Computed values

| Compound | Symmetry | Case | observed | Method | Remark | Result |
|---|---|---|---|---|---|---|
| KSn$_{3}$P$_{3}$ | Pnma | uniaxial strain ε = -1.2% along [010] | - | PBE | - | directionally averaged hole effective mass (harmonic mean) 0.672 m0; uniaxial stress σ (positive in tension) -0.769 GPa |
| Ni$_{2}$Y | Fd-3m | - | volume = 15.04 Å³/atom (diffraction) | r²SCAN | - | V/N 15.1 Å³/atom |
| HfWN$_{2}$ | P-6m2 | - | - | MACE-MPA-0 (machine-learned potential) | - | C44 81.56 GPa; isotropic Poisson ratio (VRH) 0.287; polycrystalline P-wave velocity 4.600 km s⁻¹; aggregate shear-wave velocity V$_{S}$ 2.512 km s⁻¹; θ$_{D}$ from the mean sound velocity 376.9 K |
| Al$_{6}$S$_{7}$ | P2$_{1}$/m | - | - | PBE | - | average first-shell bond length around the S site 2.432 Å |
| Y$_{2}$CoGa$_{8}$ | P4/mmm | uniaxial strain ε = -1% along [001] | - | MACE-MPA-0 (machine-learned potential) | - | V/N 18.2 Å³/atom |
| Sn2SeTe | - | sheet | - | r²SCAN | doubtful: the k-points may have missed a band edge, or a crossing of bands | directionally averaged hole effective mass (harmonic mean) 0.088 m0 |
| gallium nitride | P-6m2 | - | GaN (wurtzite, P63mc): density = 6.1 g/cm³ (300 K) | PBE | - | density ρ 6.738 g/cm3; average distance from each atom to its closest neighbor 2.182 Å; unit-cell edge length a 2.980 Å; unit cell dimension c 2.683 Å; minimum Ga–neighbor distance d$_{min}$ 2.182 Å |
| Na$_{2}$BaNCl | P4/mmm | - | - | PBEsol | - | V/N 23.9 Å³/atom |